formula, space group, functional, remark, volume per atom [Å3/atom], lab value
cubic zirconium tungstate, P2_13, B3LYP, -, 18.1, volume 17.44 Å³/atom (diffraction)
clausthalite (lead selenide), -, r²SCAN+rVV10, -, 28.9, volume 28.71 Å³/atom (diffraction)
scacchite (MnCl2), R-3m, hybrid DFT (HSE06), -, 26.4, -
Sc3CrO6, R-3, vdW-DF3-opt2, -, 11.3, -
fcc yttrium dihydride, -, PBE0, -, 11.7, volume 11.71 Å³/atom (diffraction)
tolbachite (copper(II) chloride), -, r²SCAN0, -, 22.9, volume 21.92 Å³/atom (diffraction)
Fe7C3, Pnma, B3LYP, it relaxed far from the starting structure, 10.2, volume 9.31 Å³/atom (diffraction)
orthorhombic copper monotelluride, -, rVV10, -, 23.8, volume 21.37 Å³/atom (diffraction)
vysotskite (PdS), P42/m, r²SCAN0, -, 17.1, volume 17.08 Å³/atom (diffraction)
CsTa3O6(SeO3)2, P-3m1, vdW-DF-cx, -, 15.6, "volume 15.47 Å³/atom (293 K, diffraction)"
B2 PdAl, -, DFT (PBEsol), -, 14.1, -
rutile zinc fluoride, -, r²SCANh, -, 11.4, "volume 11.56 Å³/atom (293 K, diffraction)"
dwornikite (NiSO4·H2O), -, BLYP, -, 10.3, "volume 9.52 Å³/atom (273 K, diffraction)"
alpha-titanium, -, DFT (r2SCAN), -, 17.3, volume 17.66 Å³/atom (diffraction)
zircon-type ZrSiO4, -, DFT (LDA), -, 10.7, volume 10.93 Å³/atom (diffraction)
scheelite-type potassium periodate, -, B3LYP, -, 18.4, volume 17.49 Å³/atom (diffraction)
Na2Ti2Sb2O, I4/mmm, DFT (LDA), -, 19.1, volume 20.40 Å³/atom (diffraction)
CASN (CaAlSiN3), Cc, vdW-DF3-opt2, -, 11.8, -
orthorhombic dicalcium germanide, -, r²SCAN+D3, -, 27.1, Ca2Ge (P63mc): volume 31.39 Å³/atom (diffraction)
Nb4AlC3, P63/mmc, vdW-DF-cx, -, 12.8, -
hexagonal close-packed thulium, -, r²SCANh, -, 30.8, volume 30.10 Å³/atom (diffraction)
NaInSe2, R-3m, DFT (LDA), -, 22.8, volume 23.79 Å³/atom (diffraction)
cadmium silicon phosphide chalcopyrite, -, hybrid DFT (HSE06), -, 21.2, -
MnGa4, Im-3m, HSE06+D3, -, 17.2, -
rhombohedral Bi2Te3, R-3m, AM05, it relaxed far from the starting structure, 50.4, volume 33.87 Å³/atom (diffraction)
erbium chloride (ErCl3), C2/m, DFT (r2SCAN), -, 31.1, -
filled skutterudite CeRu4P12, -, r²SCAN+D4, -, 15.3, -
SbF3, Ama2, r²SCAN+rVV10, -, 15.5, volume 16.76 Å³/atom (diffraction)
B2 HfCo, -, DFT (PBEsol), -, 15.0, volume 15.84 Å³/atom (diffraction)
Cs2Cd3Te4, Ibam, r²SCANh, -, 39.4, volume 37.08 Å³/atom (diffraction)
rhombohedral CsGeCl3, R3m, hybrid DFT (HSE06), -, 34.0, -
2H-tungsten diselenide, P6_3/mmc, hybrid DFT (HSE06), -, 23.0, volume 20.15 Å³/atom (diffraction)